DFT results

Calculations on Sr<sub>2</sub>P<sub>2</sub>Se<sub>6</sub> (P2<sub>1</sub>/c) with r2SCAN+rVV10 yield a volumetric mass density of 4.42 g/cm³, an energy relative to competing phases of -152 meV per atom and a cohesive energy of 3.86 eV per atom.
Calculations on AgFeV<sub>2</sub>O<sub>7</sub> (P-1) with r2SCAN+U yield a volumetric mass density of 4.42 g/cm³ and an energy relative to competing phases of -3 meV per atom.
Calculations on CdGaSbTe (R3m) with derived from AMSET without the carriers' screening of phonons (r2SCAN's bands fitted to HSE06's, with spin-orbit coupling), and from the phonons' Boltzmann equation (r2SCAN+rVV10) yield a maximum p-type thermoelectric figure of merit at 600 K (κ<sub>L</sub> scaled from 300 K) of 0.321.
Calculations on Cd<sub>3</sub>Mn<sub>2</sub>Te<sub>5</sub> (I-4m2) with r2SCAN yield a bulk modulus K of 40 GPa.
Calculations on a (0 1 0) slab of Ti<sub>2</sub>BN (Cmcm) with r2SCAN+rVV10 yield a surface energy per unit area of 2.28 J/m2.
With HSE06, we obtain for K6Ti2O7 (P21/c) a calculated minimum direct band gap of 5.04 eV.
With r2SCAN+U, we obtain for Ga<sub>2</sub>Al<sub>2</sub>Sb<sub>2</sub>O<sub>9</sub> (Pbam) a bulk modulus K of 120 GPa.
Calculations on Ba3CoTa2O9 (P-3m1) with r2SCAN+U (remark: the magnetic order is undecided) yield a net magnetization of 0.00 Bohr magnetons per atom. Measurements on Ba3CoTa2O9 (P-3m1) find a saturation moment per atom of 0.1033 μB (hexagonal (trigonal) triple perovskite, powder, 2.1 K, magnetisation isotherm).
With Eliashberg theory (on r2SCAN's linear response, with PBEsol's spin-orbit correction), we obtain for TaSn<sub>2</sub> (Fddd) an electronic heat capacity coefficient calculated with r2SCAN, after any correction for spin-orbit interaction of 6.66 mJ/(mol K²), an anisotropic Eliashberg Tc with the r2SCAN functional (incl. SOC correction, if any) of 5.3 K, an electron-phonon interaction constant λ of 0.90, a T<sub>c</sub> from the isotropic Eliashberg equations using r2SCAN with any SOC correction applied of 4.7 K, a relative width of the superconducting gap distribution on the Fermi surface in r2SCAN, with any spin-orbit coupling correction of 68 % and an intrinsic London penetration depth from r²SCAN, with any correction for spin-orbit coupling of 81 nm.
Calculations on manganese(IV) selenite (Mn(SeO<sub>3</sub>)<sub>2</sub>) (P2<sub>1</sub>/c) with Meep, on r2SCAN+U with the gap of HSE06 yield a WGP ER (λ = 365 nm) of 1.6 dB and a WGP transmission T (λ = 365 nm) of 93 %.
Calculations on MgZn<sub>2</sub>S<sub>3</sub> (Cmc2<sub>1</sub>) with AMSET without the carriers' screening of phonons (r2SCAN's bands fitted to HSE06's, with spin-orbit coupling) yield a relative contribution of polar optical phonons to electron scattering in the pure crystal at 600 K of 95 %, a best-to-worst-axis S²σ ratio at 600 K from AMSET, at the electron concentration that maximizes the best-axis S²σ of 1.1, a peak n-type thermoelectric power factor S²σ at 600 K along the most favorable axis, from AMSET of 3.6 μW/(cm K²), an n-type electrical conductivity from AMSET at a carrier density of 10¹⁹ cm⁻³ and T = 600 K of 72 S/cm and an AMSET-calculated mobility at 600 K for an electron concentration of 10¹⁹ cm⁻³ of 45 cm² V⁻¹ s⁻¹.
Calculations on InAl2N3 (Cmc21) with r2SCAN with independent particles and HSE06's gap, at 589 nm yield a Δn at 589 nm (for hν < direct E<sub>g</sub>) of 0.033 and a refractive index n at 589 nm (below the direct band gap) of 2.21.